PBEsol+D3(BJ) predicts that a (010)-oriented AgZnGaSe$_{3}$ surface (Cm, #8) (6.0-Å-thick slab) has a computed min. direct gap of 1.584 eV.
PBEsol gives a (100)-oriented NbCo$_{5}$ surface (Cmmm, #65) (5.3-Å-thick slab) a work function Φ of 4.62 eV.
EAM (force field) predicts that a (010)-oriented Ti$_{6}$WAl$_{5}$ surface (Cmmm, #65) (12.3-Å-thick slab) has a specific surface energy of 1.01 J/m2.
r2SCAN predicts that Zr$_{2}$AuAg (P4/mmm, #123) has a near-Fermi-level density of states (DOS, window half-width ≈ 0.4 eV) of 1.016 states/eV per atom.
PBEsol predicts that Zr substituting for Ca in CaWO4 (I41/a) (25% Zr) (remark: doubtful: the moment doesn't fit the electron count, so bands are partly filled on this k-mesh) has a total magnetization of the cell of 1.109 μ_B and a largest atomic spin magnetic moment of 0.404 μ_B.
r2SCAN predicts that a thin film exposing the (110) face of K$_{2}$CuO$_{2}$ (ca. 11 Å thick, in the ordered crystal's own setting, outermost Cu sites occupied by Ni) has an electron affinity of 3.67 eV.
LDA predicts that Pd substituting for Sn in Ag2ZnSnS4 (I-42m) (1 in 4) has a computed highest occupied to lowest unoccupied eigenvalue gap of 0.000 eV.
HISS predicts that Hf$_{3}$Pt$_{2}$PdZnIn$_{2}$ (Cm, #8) has a near-Fermi-level density of states (DOS, window half-width ≈ 0.4 eV) of 0.228 states/eV per atom.
HSEsol predicts that a thin film exposing the (100) face of Fe$_{3}$Ir$_{8}$ (t$_{film}$ ≈ 8 Å, surface ∥ parent {510}_cubic, outermost Ir → Rh) has a near-Fermi-level density of states (DOS, window half-width ≈ 0.2 eV) of 0.516 states/eV per atom, a spin polarization ratio near the Fermi energy of 0.37 % and a largest atomic spin magnetic moment of 3.618 μ_B.
PBEsol gives TaCr$_{2}$ (I4$_{1}$/amd, #141) a near-Fermi-level density of states (DOS, window half-width ≈ 0.4 eV) of 1.055 states/eV per atom.
PBEsol gives Co$_{7}$Ni (Fm$\bar{3}$m, #225) a volume of 10.4 Å3/atom.
MGGAC predicts that a thin film exposing the (110) face of Ba$_{2}$MgAu (ca. 8 Å thick, in the ordered crystal's own setting, outermost Au sites occupied by Cu) has a near-Fermi-level density of states (DOS, window half-width ≈ 0.2 eV) of 1.041 states/eV per atom.
PBEsol gives Ba$_{3}$SnO (Imma, #74) a unit cell dimension a of 7.623 Å, a cell length b of 10.78 Å and a c-axis length of 7.620 Å. In the lab, Ba3SnO (Imma) shows a = 7.676, b = 10.856, c = 7.676 Å (single crystal, 100 K, single-crystal XRD, on the paper's own axes).
PBEsol+DMFT gives Hf$_{2}$Mo$_{2}$C$_{3}$ (C2/m, #12) a computed energy gap of 0.00 eV.
r2SCAN gives LaCo$_{2}$Ga$_{5}$ (Immm, #71) a near-Fermi-level density of states (DOS, window half-width ≈ 0.4 eV) of 0.531 states/eV per atom, a G$_{VRH}$ of 50.14 GPa, a Young's modulus (Voigt–Reuss–Hill average) of 128.2 GPa, a ν$_{VRH}$ of 0.279, a longitudinal sound speed in the polycrystalline material of 4.674 km/s and a polycrystalline transverse sound velocity of 2.589 km/s.
N12 predicts that IrRh$_{2}$Ni$_{2}$Al$_{5}$ (R3m, #160) has a near-Fermi-level density of states (DOS, window half-width ≈ 0.2 eV) of 0.425 states/eV per atom.
MACE-MPA-0 (machine-learned potential) predicts that PtPd$_{5}$Ag$_{4}$ (P4/mmm, #123) has a ΔH$_{f}$ of -0.03 eV atom⁻¹.
LDA gives the neutral Pt vacancy (site 2 of 4) in Pt$_{4}$S$_{2}$Se$_{3}$Te$_{3}$ (Pm, #6) (24-atom supercell, referenced to the pure elements) (remark: doubtful: it includes the strain energy of another functional's geometry) a formation energy of 2.07 eV.
optB86b-vdW gives ZrCuSn (Pnma, #62) (remark: doubtful: it includes the strain energy of another functional's geometry) a ΔH$_{f}$ of -0.43 eV atom⁻¹.
r2SCAN+rVV10 predicts that a (10$\bar{1}$0)-oriented WCr$_{2}$ surface (P6$_{3}$/mmc, #194) (4.1-Å-thick slab) has a work function Φ of 4.74 eV.
HSE06 gives PrTeCl (P4/nmm, #129) a magnetic moment of 0.67 μB/atom.
MACE-MPA-0 (machine-learned potential) gives Br on the Se site in BaAg$_{2}$SiSe$_{2}$Te$_{2}$ (Fmm2, #42) (site fraction 1/8) an energy of substitution of -0.03 eV.
HSE06 predicts that Cd on the In site (next to 3 Bi, 6 In and 3 Sn) in In$_{3}$SnBi (C2/m, #12) (site fraction 1/18) (remark: doubtful) has a near-Fermi-level density of states (DOS, window half-width ≈ 0.4 eV) of 0.397 states/eV per atom.
PBEsol gives a thin film exposing the (10$\bar{1}$0) face of Cs$_{2}$LaAgI$_{6}$ (film thickness ~7 Å) an IP of 5.07 eV.